SCAN0 gives scheelite SrWO4 (space group I41/a) a computed bandgap energy of 7.11 eV.
r²SCAN predicts that BaAlAu2Zn (space group I-4m2) has a N(E) within ~0.2 eV of EF of 0.486 states/eV per atom, an isotropically averaged Drude plasma energy of 4.985 eV, an in-plane Drude plasma frequency of 5.628 eV, a Drude ħω_p (c-axis component) of 3.346 eV, a direction-averaged ρλ of 14.57 10⁻¹⁶ Ω m² and an ab-plane ρ × λ of 11.28 10⁻¹⁶ Ω m².
B3PW91 gives CsRb₃Te₂ (space group P4̄m2) a cell volume per atom of 55.2 Å³/atom.
BEEF-vdW gives Ba₂Nb₂O₇ (space group C2/m) a computed bandgap energy of 4.42 eV.
r²SCAN predicts that Sr2Cu2HfSe5 (space group C2/m) has a ΔEf of -1.45 eV per atom.
r²SCAN predicts that Ba₅Sb₂OSe (space group P4/mmm) has a cell volume per atom of 37.4 Å³/atom.
HSEsol gives α-ThSi2-type LaGe₂ a cell volume per atom of 23.2 Å³/atom.
r²SCAN predicts that WPd2 (space group Immm) (+2% biaxial strain in the (001) plane) has a longest Pd–X distance (X = first-shell neighbor) of 2.807 Å and a strain along the (001) plane normal of -1.317 %.
HSE gives Nb₅Ag (space group Cmmm) (-1.5% [100] uniaxial strain) a N(E) within ~0.2 eV of EF of 0.768 states/eV per atom, a strain energy of 0.921 meV atom⁻¹ and a uniaxial stress σ (positive in tension) of -0.565 GPa.
r²SCAN predicts that CaMgS₂ (space group P4/mmm) has a mass density of 2.590 g/cc, a mean nearest-neighbour distance of 2.741 Å, a lattice parameter a of 3.877 Å, a cell length c of 5.482 Å and a minimum pair distance r_min around Mg sites of 2.741 Å.
GAM gives Sr₂LaRuO₆ (space group R3̄) (remark: not the ground state) an electron effective mass of 0.98 m0.
r²SCAN gives Cu3Mn (space group R-3m) (remark: not the ground state) a ΔEf of 0.08 eV per atom.
PBEsol+DMFT predicts that ScHfTi₂Sb₂ (space group I4mm) has a computed bandgap energy of 0.00 eV.
r²SCAN predicts that Ba₃PtO₄ (space group I4/mmm) ((001)-plane biaxial strain: -1%) has a mean high-frequency relative permittivity of 5.055, a mean long-wavelength refractive index of 2.248 and a Δn (ne − no) of -0.208.
vdW-DF-cx gives Mg₄RhPd₂Au (space group R3̄m) (+2% [0001] uniaxial strain) a cell volume per atom of 15.9 Å³/atom.
MACE-MPA-0 (machine-learned potential) gives Z-phase TaCrN a bulk modulus of 268 GPa.
HSEsol predicts that NbGa (space group Cmcm) has a transverse sound velocity vt of the polycrystalline aggregate of 3.124 km s⁻¹ and an elastic Debye temperature θD of 412.3 K.
HISS gives LaCuAs (space group P6₃/mmc) an elastic tensor component C33 of 136.7 GPa, an elastic tensor component C44 of 61.38 GPa, a VRH Poisson's ratio of 0.226, a longitudinal wave velocity of the polycrystalline aggregate of 4.939 km s⁻¹, a transverse sound velocity vt of the polycrystalline aggregate of 2.938 km s⁻¹ and an elastic Debye temperature θD of 348.4 K.
HSE gives Pb₄CdS₃Se₂ (space group I4mm) a ΔEf of -0.57 eV per atom.
r²SCAN gives Sr₆As₃I₂Cl (space group C2/m) a ΔEf of -1.82 eV per atom.
PET-MAD-S 1.6 (machine-learned potential) predicts that Mg2V2O7 (space group P-1) (-2% biaxial strain in the (010) plane) has a cell volume per atom of 11.8 Å³/atom. Experimentally, unstrained Mg2V2O7 (P-1) has a volume of 12.13 Å³/atom (diffraction).
MS0 predicts that LaCuOSe (space group P4/nmm) has a computed bandgap energy of 1.78 eV. Measurements on LaCuOSe (P4/nmm) find a band gap of 2.8 eV (ZrCuSiAs type).
HSE12s gives MgSc2O (space group R-3m) (remark: without LO-TO splitting) a highest Γ-point phonon frequency of 420 cm^-1.
GGA-PBEsol gives ScS (space group P-6m2) (on the lattice of ScSe) a N(E) within ~0.2 eV of EF of 1.456 states/eV per atom and a Fermi-surface average of vF of 2.077 10⁵ m/s.
DFT-LDA predicts that CdSc₂InN (space group P4/mmm) has a N(E) within ~0.2 eV of EF of 0.440 states/eV per atom.
r²SCAN predicts that TiV (space group Imma) (remark: doubtful: the cell's symmetry or starting geometry may have kept it from a lower structure) has a N(E) within ~0.2 eV of EF of 1.388 states/eV per atom, a Fermi-surface average of vF of 2.378 10⁵ m/s, an isotropically averaged Drude plasma energy of 4.187 eV and a direction-averaged ρλ of 8.443 10⁻¹⁶ Ω m².
DD-r²SCANH predicts that CdZn₃Se₂Te₂ (space group Pm) ((010)-plane biaxial strain: -3.6%) has a computed direct gap Eg,dir of 1.774 eV.
r²SCAN predicts that Ru7Al (space group Fm-3m) has a mass density of 11.21 g/cc, a mean nearest-neighbour distance of 2.679 Å, a lattice parameter a of 7.578 Å and a mean distance d_avg of the 12 nearest atoms from the Ru site of 2.679 Å.
GGA-PBEsol predicts that YScPdAg (space group Amm2) has a N(E) within ~0.2 eV of EF of 0.679 states/eV per atom, a Fermi-surface average of vF of 3.720 10⁵ m/s, a modulus of rigidity (Hill average) of 25.17 GPa, a Young's modulus (Voigt–Reuss–Hill average) of 68.84 GPa, an isotropically averaged Drude plasma energy of 3.622 eV and a direction-averaged ρλ of 16.24 10⁻¹⁶ Ω m².
MACE-MPA-0 (machine-learned potential) predicts that Pb₄Ta₂O₉ (space group P6₃/m) has a cell volume per atom of 16.9 Å³/atom.
PBEsol+D3(BJ) gives Al₃PAs₂ (space group I4̄m2) (under 3 GPa pressure) a cell volume per atom of 20.8 Å³/atom.
PBEsol+D3(BJ) gives H₅NCl₂ (space group Imm2) a cell volume per atom of 12.9 Å³/atom.